Simulation summary

Compound  Symmetry  Case  Method  Remark  Result  experiment
Sr2Ta2O7  Cmcm  +3.38% shear strain between [100] and [001]  DFT (PBEsol)  -  strain energy 4.923 meV/atom; shear stress 3.361 GPa  -
Pd₄AuCuSn₂  Amm2  -  DFT (PBEsol)  -  electron-phonon resistivity at 300 K 14.6 uOhm cm  -
ZrTiPbO₂  Cmcm  -  HSE06 hybrid DFT  doubtful: the cell isn't fully relaxed  E_f -2.07 eV/atom  -
RbAgTe  P6₃/mmc  -  DFT (PBEsol)  -  calculated direct gap Eg,dir 0.431 eV  -
ErCoSi  P4/nmm  -  r2SCAN+SOC  -  DOS within ~0.2 eV of EF 1.844 states/eV per atom; largest local spin magnetic moment μ_spin 2.915 μ_B; magnitude of the largest atomic orbital magnetic moment 1.049 μ_B  -
CdHgMg₅S₇  R3m  -  DFT (PBEsol)  -  me* 0.21 m0  -
ZnMoO4  I41/a  at 8 GPa  TM  -  atomic volume 10.3 Å^3/atom  ZnMoO4 (P-1) at ambient pressure: volume 14.27 Å³/atom (diffraction)
Hf2CN4  P-3m1  -  DFT (PBEsol)  -  elastic constant C13 117.2 GPa; elastic constant C33 338.0 GPa; elastic constant C44 15.68 GPa; Poisson's ratio (Voigt–Reuss–Hill average) 0.413; longitudinal wave velocity of the polycrystalline aggregate 5.153 km s⁻¹; isotropic aggregate VS 1.981 km s⁻¹  -